First-principles data

## CaCu4As2 [P42/mnm]
HSE06 results
remark: doubtful: it includes the strain energy of another functional's geometry
formation energy per atom: -0.47 eV atom⁻¹

## WRh$_3$ [P6$_3$/mmc], (10-11) surface, 15.9 Å film
r2SCAN+SOC results
remark: doubtful: it includes the strain energy of another functional's geometry
γ$_{surf}$: 3.06 J/m^2

## La3NiAl5 [P31m]
HSE06 results
mean density of states in a window of roughly ±0.4 eV centred on E$_F$: 0.430 states/eV per atom

## ScCu4ZnAl2 [P4/mmm], Si substituting for Al (8-fold site), 1 in 8
r2SCAN results
lattice parameter a: 4.183 Å
lattice constant c: 6.290 Å
average bond length at the dopant site (8 nearest neighbors): 2.498 Å
change in average atomic volume: -0.491 %

## Pd$_2$Rh$_2$Ni [Cm]
SevenNet-l3i5 (machine-learned potential) results
modulus of rigidity (Hill average): 63.03 GPa
Hill-averaged Young's modulus: 172.5 GPa
frequency of the highest optical mode at Γ in the computed cell: 197.4 1/cm
E$_{mix}$ (ref. Rh$_4$Ni and Pd$_4$Ni, both I4/m): 46.28 meV/atom
Poisson's ratio from the Hill-averaged bulk and shear moduli: 0.368
longitudinal sound velocity v$_l$ (polycrystalline): 5.209 km s⁻¹

## CoNi$_3$ [P-6m2], (11-20) surface, 6.1 Å film
HSE06 results
remark: doubtful: the cells may be in different spin or electronic states, so their differences needn't come from the stated change
mean density of states in a window of roughly ±0.2 eV centred on E$_F$: 0.146 states/eV per atom
DOS spin polarization near E$_F$: 19.35 %
max. atomic spin moment m$_s$: 2.102 μB

## PtCaH4, slab cut parallel to the (001) plane, about 10 Å thick (on the ordered crystal's own axes), with F for the outermost H
LDA results
ionization potential: 5.07 eV

## CaCuO2 [P4/mmm]
TM results
mean density of states in a window of roughly ±0.4 eV centred on E$_F$: 0.176 states/eV per atom

## Mg$_3$SnSe$_4$ [I-42m], Pb$_\text{Sn}$ defect, 1 in 5
PET-MAD-S 1.6+D3(BJ) (machine-learned potential) results
energy of substitution: -0.65 eV

## In$_2$AsSb [C2/m], (100) surface, 13.5 Å film
HSE06 results
remark: doubtful: it includes the strain energy of another functional's geometry
γ$_{surf}$: 0.57 J/m^2

## MgSc$_3$Pd$_2$ [P4/mmm]
r2SCAN results
lattice parameter a: 3.375 Å
lattice constant c: 10.29 Å
density ρ: 5.272 g/cc
average nearest-neighbour interatomic distance: 2.889 Å
minimum interatomic distance: 2.835 Å

## bismuth niobate [P-1], Si$_\text{Bi}$ defect (6-fold site), 1 in 4
HSE06 results
computed max. energy gap near E$_F$: 2.049 eV
computed electronic gap between occupied and empty levels: 2.049 eV
total magnetic moment per cell: 1 μB
max. atomic spin moment m$_s$: 0.151 μB
measured: undoped BiNbO4 (P-1): band gap = 3.36 eV (powder, diffuse reflectance)

## Mg$_3$Pb$_4$Se$_7$ [C2/m], H$_\text{i}$ (q = 0) defect, 42-atom cell
HSE06 results
computed max. energy gap near E$_F$: 1.403 eV
computed electronic gap between occupied and empty levels: 0.000 eV

## magnesium orthosilicate [Cmc2$_1$], Na$_\text{Si}$ defect, 1 in 6
MVS results
total magnetic moment per cell: 3 μB
max. atomic spin moment m$_s$: 0.568 μB

## WRh$_5$ [P-62m]
MACE-MPA-0 (machine-learned potential) results
remark: without LO-TO splitting
maximum zone-center phonon frequency (no LO-TO splitting): 213 1/cm

## HfPtNiZn [F-43m]
WC results
mean density of states in a window of roughly ±0.4 eV centred on E$_F$: 0.591 states/eV per atom

## MgAuIn [F-43m], Cd substituting for In, 1 in 16
r2SCAN results
remark: doubtful
mean density of states in a window of roughly ±0.4 eV centred on E$_F$: 0.414 states/eV per atom

## Pd3InSn2 [Cmcm], (110) surface, 12.2 Å film
AM05 results
WF: 4.07 eV

## La$_2$GaAl$_5$ [Amm2]
HSE12s results
computed electronic band gap: 0.00 eV

## Ag$_2$SiTe$_3$ [Cc], (010) surface, 19.9 Å film
MS0 results
conduction band minimum below the vacuum level: 4.35 eV

## cristobalite-type PNO [I2$_1$2$_1$2$_1$], Si$_\text{P}$ defect, 1 in 12
r2SCAN+D3(BJ) results
total magnetic moment per cell: 1 μB
max. atomic spin moment m$_s$: 0.258 μB

## keatite (SiO2) [P43212], Ga substituting for Si (site 1 of 2), 1 in 12
r2SCAN results
lattice parameter a: 7.537 Å
lattice constant c: 8.848 Å
average bond length at the dopant site (4 nearest neighbors): 1.807 Å
change in average atomic volume: 0.445 %

## Ba$_{15}$YAu$_4$Ga$_4$ [I4mm]
SOGGA results
mean density of states in a window of roughly ±0.4 eV centred on E$_F$: 0.970 states/eV per atom

## YSc2Pd3 [P4/mmm], (110) surface, 9.4 Å film
SevenNet-0 (machine-learned potential) results
γ$_{surf}$: 0.84 J/m^2

## InGa$_3$AsSb$_3$ [Pmm2], V$_\text{Sb}$ (q = 0) defect (site 2 of 3), 32-atom cell
SOGGA11 results
computed electronic gap between occupied and empty levels: 0.000 eV

## V$_{14}$WMo [Cmmm], W$_\text{V}$ (q = 0) defect (site 2 of 6), 32-atom cell, from the pure elements
OFR2 results
remark: doubtful: it includes the strain energy of another functional's geometry
defect formation energy: -0.15 eV

## Pb$_4$Sn$_3$Se$_2$Te$_5$ [Cm], V$_\text{Sn}$ (q = 0) defect (site 3 of 3), 42-atom cell, from the pure elements
LDA results
remark: doubtful
defect formation energy: 1.08 eV

## CrNbCN [R3m], neutral Nb-on-Cr antisite, 28-atom cell, from the pure elements
r2SCAN results
defect formation energy: -0.41 eV

## Zr$_7$In [Fm-3m]
LDA results
mean density of states in a window of roughly ±0.4 eV centred on E$_F$: 1.426 states/eV per atom

## La$_2$Cu$_2$Ga [P4/mbm], (101) surface, 3.5 Å film
HSE06 results
remark: doubtful: it includes the strain energy of another functional's geometry
γ$_{surf}$: 0.99 J/m^2

## CaV3O8 [C2/m]
r2SCAN+rVV10 results
volume per atom: 13.1 Å3/atom

## quaternary Heusler CrFeCoGe [F-43m], (110) surface, 4.0 Å film
BEEF-vdW results
remark: doubtful
mean density of states in a window of roughly ±0.2 eV centred on E$_F$: 1.059 states/eV per atom
DOS spin polarization near E$_F$: 48.21 %
max. atomic spin moment m$_s$: 2.526 μB